{"compound": "Ge6SSeTe4", "space_group": "Pm", "method": "DFT-HSE06", "theoretical largest E_g near the Fermi energy [eV]": 0.388, "theoretical E_gap (HOMO-LUMO) [eV]": 0.388}
{"compound": "Pt4Zn3Al", "space_group": "C2/m", "system": "indium-for-zinc substitution (next to 4 Al and 8 Pt), substituted fraction x = 1/12", "method": "DFT-r2SCAN", "remark": "doubtful", "near-Fermi-level density of states (DOS, window half-width ≈ 0.4 eV) [states/eV per atom]": 0.182}
{"compound": "hexagonal gadolinium(III) oxide", "system": "carbon-for-oxygen substitution (6-fold site), substituted fraction x = 1/18", "expt.": "undoped Gd2O3 (Ia-3): band gap = 5.4 eV (at an unstated temperature)", "method": "BEEF-vdW", "theoretical largest E_g near the Fermi energy [eV]": 1.123, "theoretical E_gap (HOMO-LUMO) [eV]": 0.000}
{"compound": "GeSiN2O", "space_group": "Cc", "method": "DFT-r2SCAN", "theoretical bandgap energy [eV]": 4.47}
{"compound": "SrNi2Ge2", "space_group": "I4/mmm", "system": "(101) slab, t_film = 7.6 Å", "method": "r2SCAN+rVV10", "near-Fermi-level density of states (DOS, window half-width ≈ 0.2 eV) [states/eV per atom]": 0.566}
{"compound": "NbWV2S8", "space_group": "P3m1", "system": "tantalum-for-niobium substitution, substituted fraction x = 1/4", "method": "HSE06+D3(BJ)", "maximum local spin moment [Bohr magnetons]": 1.049}
{"compound": "MnIr2Ni6", "space_group": "P-1", "method": "vdW-DF-C09", "remark": "not the ground state", "net magnetic moment μ [Bohr magnetons per atom]": 0.42}
{"compound": "MgTiAuAg", "space_group": "F-43m", "system": "(110) slab, t_film = 11.4 Å", "method": "DFT-r2SCAN", "electron work function [eV]": 4.09}
{"compound": "Sr2IrNi", "space_group": "R3m", "system": "neutral strontium self-interstitial, 28-atom cell, chemical potentials of the pure elements", "method": "DFT-r2SCAN", "E_form [eV]": 1.95}
{"compound": "CoIrF6", "space_group": "R-3", "system": "Sb substituting for Co, 1 in 4", "method": "DFT-r2SCAN", "remark": "doubtful", "energy of substitution [eV]": 0.18}
{"compound": "Mn5Si3-type Zr5Si3", "expt.": "a = 7.886 Å (hexagonal)", "method": "DFT-r2SCAN", "lattice parameter along the a axis [Å]": 7.992, "unit-cell edge length c [Å]": 5.578}
{"compound": "TiTa2Nb2", "space_group": "C2/m", "system": "(110) slab, t_film = 13.0 Å", "method": "DFT-r2SCAN", "electron work function [eV]": 3.99}
{"compound": "ScVP2O8", "space_group": "C2/m", "method": "TASK", "net magnetic moment μ [Bohr magnetons per atom]": 0.17}
{"compound": "LuCuO2", "space_group": "P63/mmc", "system": "neutral He interstitial, 32-atom cell, from the pure elements", "method": "mBEEF", "remark": "doubtful: it includes the strain energy of another functional's geometry", "E_form [eV]": 0.77}
{"compound": "CuMn2InSe4", "space_group": "I-42m", "system": "neutral manganese antisite on the selenium site, calculated in a cell of 32 atoms", "method": "optPBE-vdW", "remark": "doubtful: the moment doesn't fit the electron count, so bands are partly filled on this k-mesh", "total spin magnetic moment of the cell [Bohr magnetons]": 4.338, "maximum local spin moment [Bohr magnetons]": 4.044}
{"compound": "stannite Cu2ZnGeSe4", "space_group": "I-42m", "system": "Hf substituting for Cu, 1 in 8", "method": "DFT-HSE06", "theoretical E_gap (HOMO-LUMO) [eV]": 0.000}
{"compound": "Mg2Ge", "space_group": "P-62m", "system": "(10-10) surface, 18.5 Å film", "method": "DFT-HSE06", "near-Fermi-level density of states (DOS, window half-width ≈ 0.2 eV) [states/eV per atom]": 0.144}
{"compound": "Sc3PdGa2", "space_group": "P4/mmm", "system": "(101) surface, 12.6 Å film", "method": "r2SCAN+SOC", "near-Fermi-level density of states (DOS, window half-width ≈ 0.2 eV) [states/eV per atom]": 0.616}
{"compound": "Pd2In3", "space_group": "P-3m1", "system": "iron-for-palladium substitution, substituted fraction x = 1/12", "method": "DFT-r2SCAN", "energy of substitution [eV]": 1.93}
{"compound": "LiVTiSe4", "space_group": "Cm", "system": "(010) slab, t_film = 6.9 Å", "method": "DFT-PBEsol", "maximum local spin moment [Bohr magnetons]": 1.766}
{"compound": "Mg3RuPd2InGe2", "space_group": "Amm2", "method": "optB88-vdW", "remark": "doubtful: it includes the strain energy of another functional's geometry", "mixing enthalpy with respect to P-62m Mg3RuPd2Ge3 and P-62m Mg3RuPd2In3 [meV/atom]": -3.313}
{"compound": "YIrGe", "space_group": "Pnma", "system": "(010) slab, t_film = 4.3 Å", "method": "DFT-HSE06", "theoretical bandgap energy [eV]": 0.00}
{"compound": "KClF2", "space_group": "R-3m", "system": "(11-20) slab, t_film = 8.6 Å", "method": "DFT-r2SCAN", "electron affinity χ [eV]": 3.14}
{"compound": "Ba3Sc2Bi4", "space_group": "C2/m", "system": "neutral bismuth vacancy (6-fold site), 27-atom cell, chemical potentials of the pure elements", "method": "WC", "remark": "doubtful: it includes the strain energy of another functional's geometry", "E_form [eV]": 2.09}
{"compound": "YNiAl5", "space_group": "P4/mmm", "method": "DFT-PBEsol", "elastic modulus C33 [GPa]": 213.1, "elastic modulus C44 [GPa]": 56.67, "ν_VRH": 0.209}
{"compound": "CaCuBi", "space_group": "P4/nmm", "method": "DFT-r2SCAN", "lattice parameter along the a axis [Å]": 4.579, "unit-cell edge length c [Å]": 6.976}
{"compound": "AgAlSTe", "space_group": "I212121", "system": "selenium-for-tellurium substitution, substituted fraction x = 1/8", "method": "DD-r2SCANH", "theoretical largest E_g near the Fermi energy [eV]": 2.219, "theoretical E_gap (HOMO-LUMO) [eV]": 2.219}
{"compound": "PtTe2 (platinum ditelluride)", "system": "free-standing 2D crystal", "method": "DFT-r2SCAN", "valence band maximum below the vacuum level [eV]": 4.92}
{"compound": "Ba2PtAs2", "space_group": "C2/m", "system": "tellurium-for-arsenic substitution (3-fold site), substituted fraction x = 1/12", "method": "DFT-PBEsol", "near-Fermi-level density of states (DOS, window half-width ≈ 0.4 eV) [states/eV per atom]": 0.419}
{"compound": "HfBr2I2", "space_group": "P2/c", "method": "HSE06+D3(BJ)", "theoretical largest E_g near the Fermi energy [eV]": 3.275, "theoretical E_gap (HOMO-LUMO) [eV]": 3.275}
{"compound": "Ti3Ni", "space_group": "Imm2", "method": "rVV10", "near-Fermi-level density of states (DOS, window half-width ≈ 0.4 eV) [states/eV per atom]": 1.207}
{"compound": "CoPtNi3", "space_group": "R3m", "method": "DFT-PBEsol", "isotropic aggregate V_S [km s⁻¹]": 3.000, "elastic-constant Debye temperature T_D [K]": 440.2}